Simulation summary

- MgAgAs-type GePtTi: DFT (r2SCAN) lattice constant a 5.950 Å, density 9.953 g/cm³, mean distance to the nearest neighbour 2.576 Å, shortest distance from Ge to its first shell of neighbours 2.576 Å, longest distance from Ge to its first shell of neighbours 2.576 Å; vs experiment: a = 5.935 Å (powder, diffraction)
- purple plague (AuAl2) (Fm-3m), -1.5% biaxial strain in the (111) plane: DFT (r2SCAN) lattice constant a 5.980 Å, density 7.797 g/cm³, mean distance to the nearest neighbour 2.584 Å, shortest distance from Al to its first shell of neighbours 2.584 Å, longest distance from Al to its first shell of neighbours 2.606 Å, strain normal to the (111) plane 1.476 %; vs experiment: unstrained AuAl2 (fluorite type, Fm-3m): a = 6.01 Å; unstrained AuAl2 (C1, Fm-3m): density = 7.5 g/cm³
- GeO₅Sr₃ (P4̄3m): hybrid DFT (HSE06) lattice constant a 5.309 Å, density 4.611 g/cm³, mean distance to the nearest neighbour 2.112 Å, shortest distance from O to its first shell of neighbours 1.750 Å, longest distance from O to its first shell of neighbours 2.848 Å
- Al₃As₂GaN₂ (Cmm2): DFT (r2SCAN) lattice constant a 7.050 Å, lattice constant b 7.174 Å, lattice constant c 5.014 Å, density 4.303 g/cm³, mean distance to the nearest neighbour 2.090 Å, mean distance from N to its 4 nearest neighbours 2.017 Å
- S₂SnZn (R3m), +1.5% biaxial strain in the (0001) plane: r²SCAN+rVV10 lattice constant a 3.863 Å, lattice constant c 22.99 Å, density 4.162 g/cm³, mean distance to the nearest neighbour 2.436 Å, shortest distance from S to its first shell of neighbours 2.263 Å, longest distance from S to its first shell of neighbours 2.609 Å
- NbMoRuPt (Ama2): DFT (r2SCAN) lattice constant a 5.017 Å, lattice constant b 7.054 Å, lattice constant c 7.035 Å, density 12.94 g/cm³, mean distance to the nearest neighbour 2.558 Å
- orthorhombic ZnSiN2 (Pna21), +1% biaxial strain in the (001) plane: DFT (r2SCAN) lattice constant a 5.287 Å, lattice constant b 6.316 Å, lattice constant c 4.999 Å, density 4.834 g/cm³, mean distance to the nearest neighbour 1.821 Å, shortest distance from Zn to its first shell of neighbours 2.044 Å; vs experiment: ZnSiN2 (Pna21): a = 5.246, b = 6.28, c = 5.022 Å (powder XRD, on the paper's own axes)
- KRbSnZn (P2₁/m), +2.4% biaxial strain in the (001) plane: hybrid DFT (HSE06) lattice constant a 6.961 Å, lattice constant b 6.653 Å, lattice constant c 7.066 Å, density 3.280 g/cm³, mean distance to the nearest neighbour 3.197 Å, shortest distance from Rb to its first shell of neighbours 3.815 Å
- MnP-type SV: DFT-PBEsol lattice constant a 5.770 Å, lattice constant b 3.150 Å, lattice constant c 5.717 Å, density 5.306 g/cm³, mean distance to the nearest neighbour 2.304 Å, shortest distance from S to its first shell of neighbours 2.304 Å; vs experiment: a = 5.854, b = 3.31, c = 5.825 Å (diffraction, on the paper's own axes); SV (hexagonal, P63/mmc): density = 4.89 g/cm³ (theoretical density)
- ZrAu2Al (Fm-3m): DFT (r2SCAN) lattice constant a 6.610 Å, density 11.78 g/cm³, mean distance to the nearest neighbour 2.862 Å
- AgBaGaZn₂ (Imm2), at 2 GPa: DFT (r2SCAN) lattice constant a 4.634 Å, lattice constant b 4.700 Å, lattice constant c 10.02 Å, density 6.783 g/cm³, mean distance to the nearest neighbour 2.749 Å, shortest distance from Ag to its first shell of neighbours 2.630 Å
- Br₃CsPb (I4/mcm): hybrid DFT (HSE06) lattice constant a 8.270 Å, lattice constant c 12.07 Å, density 4.666 g/cm³, mean distance to the nearest neighbour 3.157 Å; vs experiment: Br3CsPb (orthorhombic, Pnma): density = 4.87 g/cm³ (300 K)
- GaRhSr (P4/nmm), +1.5% biaxial strain in the (001) plane: DFT (r2SCAN) lattice constant a 4.464 Å, lattice constant c 7.299 Å, density 5.942 g/cm³, mean distance to the nearest neighbour 2.736 Å, shortest distance from Ga to its first shell of neighbours 2.528 Å, longest distance from Ga to its first shell of neighbours 2.528 Å
- Cs2FeCdC6N6 (Fm-3m), at 4 GPa: hybrid DFT (HSE06) lattice constant a 10.54 Å, density 3.348 g/cm³, mean distance to the nearest neighbour 1.597 Å, shortest distance from N to its first shell of neighbours 1.163 Å, longest distance from N to its first shell of neighbours 1.163 Å, change in volume -6.514 %
- GeO₄Ti (I4̄m2): DFT (r2SCAN) lattice constant a 3.702 Å, lattice constant c 9.611 Å, density 4.652 g/cm³, mean distance to the nearest neighbour 1.894 Å, shortest distance from Ti to its first shell of neighbours 1.922 Å, longest distance from Ti to its first shell of neighbours 2.008 Å
- GeSiTi₂Y₂ (P4mm): DFT (r2SCAN) lattice constant a 4.051 Å, lattice constant c 7.603 Å, density 4.981 g/cm³, mean distance to the nearest neighbour 2.795 Å